Simulation summary

r2SCAN+rVV10 run on Ge₃LiP₃ [No. 83] finished: formation energy = -0.15 eV/atom
r²SCAN run on CsLuO₈W₂ [No. 164] finished: volume = 21.0 Å³/atom [measured: CsLuO8W2 (P2/c): volume 14.43 Å³/atom (diffraction)]
PBEsol run on CuNaS [No. 198] finished: magnetic moment = 0.00 μB/atom
r²SCAN run on Cu2Te [C2/m] finished: formation energy = -0.06 eV/atom [measured: Cu2Te (phase not stated): formation enthalpy -10 kcal/mol, or -0.145 eV/atom (298 K)]
r²SCAN run on AlFeRu₂Sc₂(110) slab [No. 63] finished: work function = 3.70 eV
r²SCAN run on N₂Pb₂Zr₃ [No. 164] finished: magnetic moment = 0.00 μB/atom
r2SCAN+rVV10 run on Re₂Sc₂Ta₂W₃ [No. 139] finished: calculated band gap = 0.00 eV
r²SCAN run on CGe₃Mo₂Nb₃ [No. 193] finished: calculated band gap = 0.00 eV
PBEsol run on LaPd₃Si [No. 99] finished: shear modulus = 43 GPa, Young's modulus = 117 GPa
r²SCAN run on VRu3Ir2 [Cmcm], (001) surface finished: surface energy = 2.77 J/m2
r²SCAN run on CaPoO3 [R-3] finished: magnetic moment = 0.00 μB/atom
r²SCAN run on PbS₂ [No. 140] finished: bulk modulus = 58 GPa
r2SCAN+rVV10 run on AlC₂Cd₂NbPbTi₃ [No. 166] finished: density = 7.32 g/cm³, energy above competing phases = 48 meV/atom, cohesive energy = 5.18 eV/atom, states at Fermi level = 0.34 per eV per atom
PBEsol run on Al₂Co₆Ga₇Ir₂ [No. 164] finished: shear modulus = 81 GPa, Young's modulus = 213 GPa
r²SCAN run on Ba2Pt3Ag6Cd8 [R-3m], (12-32) surface finished: surface energy = 0.80 J/m2
HSE06 run on La2WO6 [C2/c] finished: calculated band gap = 4.40 eV
r²SCAN run on HfSi8N12 [P21/m] finished: density = 4.11 g/cm³, energy above competing phases = 69 meV/atom, cohesive energy = 6.10 eV/atom
r2SCAN+rVV10 run on BiF₇Zn(101) slab [No. 74] (remark: from the mean of two faces 0.9 eV apart) finished: semilocal ionisation energy = 9.50 eV, semilocal electron affinity = 7.91 eV
r2SCAN+U run on Cs₈Fe₈O₄₈Si₁₅Sn [No. 1] (remark: the magnetic order is undecided) finished: largest atomic moment = 3.83 μB, magnetisation = 0.00 T, lead of parallel spins over the best other order = -17 meV per magnetic atom
r²SCAN run on beta-Li₃O₄Ta [No. 15] finished: calculated least direct gap = 5.22 eV [measured: smallest direct gap 4.85 eV (diffuse reflectance)]
r²SCAN run on CdP₂Si [No. 33] finished: volume = 21.3 Å³/atom
DD-r2SCANH with spin-orbit coupling run on Cd₆HgTe₇ [No. 146] finished: calculated band gap = 1.26 eV
r2SCAN+rVV10 run on AlCsTe₂ [No. 15] finished: formation energy = -1.01 eV/atom
HSE06 run on BaSe₃Si [No. 62] finished: calculated least direct gap = 2.90 eV, calculated band gap with spin-orbit coupling = 2.71 eV
r2SCAN+U run on CoMnO2 [Pna21] finished: largest atomic moment = 4.01 μB, magnetisation = 0.46 T, lead of parallel spins over the best other order = -111 meV per magnetic atom
RPBE run on Sc2CO [I41/amd], (100) surface (remark: on (100), N next to Sc, H to C) finished: energy of NH3's fragments side by side in RPBE = -0.56 eV
HSE06 run on AsHf₇O₁₆ [No. 1] finished: calculated band gap = 4.13 eV
HSE06 run on Ba₇CoFe₃LaS₁₆ [No. 6] finished: calculated band gap = 0.00 eV
r²SCAN run on As₉Cs₅Cu₁₅O₄₀Rb₁₀Sb [No. 8] finished: formation energy = -1.39 eV/atom
r2SCAN+D4 run on BiRh₂Sb [No. 11] finished: density = 11.22 g/cm³, energy above competing phases = -6 meV/atom, states at Fermi level = 0.42 per eV per atom
r²SCAN run on L12 Mn3Ge [Pm-3m], (100) surface finished: surface energy = 1.53 J/m2
r²SCAN run on ZrPt8Si4 [I4/mmm] finished: volume = 15.2 Å³/atom